formula & space group & case & theory & result & experiment \\
\hline
Y2Ni4AlGe3 & P-4m2 & ε_[100] = +1.5%, uniaxial & SevenNet-0 (machine-learned potential) & energy relative to the unstrained structure 0.866 meV per atom; σ_uniaxial (tensile > 0) 1.168 GPa & - \\
MgCu2SiSe4 & I-42m & - & rev-vdW-DF2 & hole effective mass (harmonic mean over directions) 0.305 m0 & - \\
tin monoselenide & I4/m & - & PET-OMat-S (machine-learned potential) & volume 35.8 Å³ per atom & SnSe (Fm-3m): volume 27.27 Å³/atom (diffraction) \\
La2AgAs2O & C2/m & ε_[001] = -0.8%, uniaxial & hybrid DFT (HSE06) & theoretical direct gap Eg,dir 0.516 eV; energy relative to the unstrained structure 0.253 meV per atom; σ_uniaxial (tensile > 0) -0.384 GPa & - \\
C32H34N2O2S2 & P-1 & - & r2SCAN+D3(BJ) & unit-cell edge length a 5.029 angstrom; b 8.192 angstrom; density ρ 1.397 g/cm³; mean nearest-neighbour (NN) spacing 1.165 angstrom; shortest N–neighbor distance in the first coordination shell 1.382 angstrom; maximum distance from N to its first-shell neighbors 1.451 angstrom & a = 5.055, b = 8.317, c = 16.473 Å (single crystal, 173 K, single-crystal X-ray diffraction, on the paper's own axes) \\
Zr2Cr2CN3 & Imm2 & spins alternating (001) planes & TM & near-Fermi-level density of states (DOS, window half-width ≈ 0.4 eV) 0.455 states/eV per atom; maximum site-projected spin moment 1.058 μB & - \\
Ga2TeSe & Ima2 & - & hybrid DFT (HSE06) & volume 26.0 Å³ per atom & - \\
4H-silver & P63/mmc & ε_[0001] = -1%, uniaxial & DFT (r2SCAN) & unit-cell edge length a 2.899 angstrom; density ρ 10.38 g/cm³; avg. transverse strain εT 0.289 % & unstrained Ag (P63/mmc): a = 2.886, c = 10 Å (diffraction); unstrained Ag (phase not stated): density 10.5 g/cm³ (293 K, cubic) \\